Simulation summary

compound & symmetry & case & functional & result & experimental value \\
\hline
monoclinic Na$_3$TlBr$_6$ & P2$_1$/c & - & r2SCAN+rVV10 & net spin moment 0.00 μB/atom & - \\
Chevrel-phase HgMo$_6$Se$_8$ & - & - & hybrid DFT (HSE06) & computed energy gap 0.17 eV & - \\
orthorhombic LaSi$_3$N$_5$ & P2$_1$2$_1$2$_1$ & - & r2SCAN+rVV10 & computed energy gap 3.70 eV & optical gap = 4.5 eV (as the onset of absorption, at an unstated temperature, by diffuse reflectance) \\
monoclinic Ta$_3$Te$_4$S$_2$ & C2/m & - & r2SCAN+D4 & formation energy from the elements -0.68 eV per atom & - \\
orthorhombic barium metagermanate & - & - & DFT (r2SCAN) & atomic volume 17.1 Å³ per atom & - \\
La2FeGaO6 & P21/c & (20-1) surface & r2SCAN+U & surface energy 1.30 J/m2 & - \\
hexagonal LaPt$_6$B$_2$ & P6/mmm & - & DFT (r2SCAN) & net spin moment 0.00 μB/atom & - \\
K2NiF4-type dicalcium germanate & - & - & r2SCAN+rVV10 & compression modulus 160 GPa & - \\